Crystal, Symmetry, Case, Method, Remark, Result, experiment
WRe2S3Se3, -, "sheet, in-plane strain: +1%, biaxial", DFT (PBEsol), doubtful, ionization potential (IP) 4.5 eV, -
rhombohedral barium metatitanate, "R3m, rhombohedral", -, GW (G0W0 from PBE), -, computed minimum direct band gap 4.229 eV, "BaTiO3 (tetragonal, P4mm): smallest direct gap = 3.05 eV (single crystal, 298 K, from k^2 extrapolation, optical absorption edge)"
rhombohedral Pb2STe, "R3m, rhombohedral", -, DFT (PBEsol), -, computed minimum direct band gap 1.197 eV, -
tetragonal LuTaO4 (lutetium orthotantalate), "I-4m2, tetragonal", -, vdW-DF2, -, volume per atom 15 Å³ per atom, LuTaO4 (P2/c): volume = 11.92 Å³/atom (diffraction)
rhombohedral SnGeBi2Te5, "R3m, rhombohedral", -, optB88-vdW, -, frequency of the lowest Γ-point optical mode (negative values denote imaginary frequencies) 21.15 cm^-1, -
tetragonal indium lithium selenide (InLiSe), "P4/mmm, tetragonal", -, DFT (PBEsol), -, DOS within ~0.2 eV of E_F 0.365 states/eV per atom, -
hexagonal potassium tin phosphide (KSnP), "P63mc, hexagonal", -, r2SCAN meta-GGA, doubtful, electron band mass 0.34 mₑ, -
A-type yttrium sesquioxide, "P-3m1, trigonal", P = 3 GPa, PET-MAD-S 1.6 (machine-learned potential), -, volume per atom 13 Å³ per atom, "Y2O3 (Ia-3) at ambient pressure: volume = 15.07 Å³/atom (298 K, diffraction)"
monoclinic tantalum niobium selenide (TaNb3Se8), "P2/m, monoclinic", ε_biax = +1% in the (100) plane, GFN1-xTB (tight binding), -, DOS within ~0.4 eV of E_F 1.258 states/eV per atom; E(ε) − E(0) 1.682 meV atom⁻¹; ⟨σ_∥⟩ (tension positive) 1.215 GPa, -
PtPd3SiGe3, Pm, +1% biaxial strain in the (001) plane, PET-MAD-S 1.6 (machine-learned potential), -, E(ε) − E(0) 1.793 meV atom⁻¹; ⟨σ_∥⟩ (tension positive) 1.782 GPa, -
orthorhombic vanadium tungsten germanide (VWGe4), "Pmc21, orthorhombic", -, PET-OMat-S (machine-learned potential), -, volume per atom 16 Å³ per atom, -
orthorhombic Ga3AlAs3Sb, "Pmm2, orthorhombic", -, GFN1-xTB (tight binding), -, B_0 59 GPa, -
Ta2Ga3, P4/m, -, r2SCAN meta-GGA, -, formation energy from the elements -0.2 eV per atom, -
In3Al2Sb5, Imm2, on the lattice of Ga3Al2Sb5, r2SCAN+rVV10, -, computed minimum direct band gap 1.009 eV, -
tetragonal gold bismuth zirconium oxide (AuBiZr2O6), "P4/mmm, tetragonal", P = 1.5 GPa, DFT (PBEsol), -, volume per atom 13 Å³ per atom, -
orthorhombic GaBAsSb, "Pmm2, orthorhombic", -, r2SCAN meta-GGA, -, volume per atom 21 Å³ per atom, -
monoclinic VCl2 (vanadous chloride), "C2/m, monoclinic", ε_biax = -2% in the (001) plane, DFT-LDA, doubtful, reciprocal of the direction-averaged inverse hole effective mass 8.253 mₑ, -
tetragonal LaIrPb3 intermetallic, "I4mm, tetragonal", -, PET-MAD-S 1.6 (machine-learned potential), -, formation energy from the elements -0.3 eV per atom, -
WTaSe3Te, P3m1, -, WC, -, DOS within ~0.2 eV of E_F 0.473 states/eV per atom, -
orthorhombic Si2N2O (disilicon dinitride oxide), "Cmc21, orthorhombic", -, B3LYP, -, computed minimum direct band gap 6.799 eV, -
h-boron nitride, -, ε_biax = -1% in the (0001) plane, rev-vdW-DF2, -, electron band mass 0.52 mₑ, -
rhombohedral cadmium zinc tin oxide (CdZnSn2O6), "R3, rhombohedral", ε_biax = +0.5% in the (0001) plane, DFT (PBEsol), -, computed minimum direct band gap 1.241 eV, -
WTe2 (tungsten(IV) telluride), -, sheet, HSE06@PBE, -, CBM depth below vacuum 3.1 eV, -
Hf3Co2Si3, Cmcm, +2% biaxial strain in the (001) plane, PET-MAD-S 1.6 (machine-learned potential), -, volume per atom 15 Å³ per atom, -
monoclinic rubidium calcium iron oxide (Rb2Ca2FeO4), "C2/m, monoclinic", -, PBE+U, -, highest spin magnetic moment among all atomic sites 3.750 μ_B, -
rhombohedral Sb4S3Te3, "R3m, rhombohedral", -, DFT-LDA, doubtful: it includes the strain energy of another functional's geometry, formation energy from the elements -0.3 eV per atom, -
trigonal TiSi2C3, "P3m1, trigonal", -, HSEsol, -, computed electronic band gap 2.0 eV, -
tetragonal Nb2AgCu intermetallic, "P4mm, tetragonal", -, AM05, -, DOS within ~0.2 eV of E_F 0.869 states/eV per atom; mean Fermi velocity ⟨v_F⟩ 3.517 10⁵ m/s, -
trigonal Pb3S2Te, "P-3m1, trigonal", -, HSE03, -, computed electronic band gap 0.9 eV, -
rock-salt AgCl, Fm-3m, +1.5% uniaxial strain along [001], PET-MAD-S 1.6 (machine-learned potential), -, volume per atom 22 Å³ per atom, unstrained AgCl (Fm-3m): volume = 21.33 Å³/atom (diffraction)
rocksalt stannous selenide, "Fm-3m, cubic", -, DFT (PBE), -, elastic constant C11 124.6 GPa; elastic constant C12 11.25 GPa, -
rhombohedral magnesium cadmium oxide (Mg3Cd4O7), "R3m, rhombohedral", -, MACE-MPA-0 (machine-learned potential), -, frequency of the lowest Γ-point optical mode (negative values denote imaginary frequencies) 25.01 cm^-1, -